| formula | symmetry | theory | result | lab value |
|---|---|---|---|---|
| rocksalt lanthanum antimonide | No. 225 | PBEsol | volume 33.5 Å3/atom | volume = 34.35 Å³/atom (diffraction) |
| HfO2 | Pca21 | WC | calculated bandgap 4.27 eV | HfO2 (monoclinic, P21/c): band gap = 5.7 eV |
| Ni$_4$Au$_2$Fe | No. 166 | PBE | net magnetization 0.76 Bohr magnetons per atom | - |
| cubic PbZrO3 | Pm-3m | PBEsol | ρ 8.144 g/cm3; unit-cell parameter a 4.134 Å | density = 7.9826 g/cm³ (cubic perovskite, 520 K, X-ray density from lattice constant), a = 4.161 Å (cubic perovskite, 520 K) |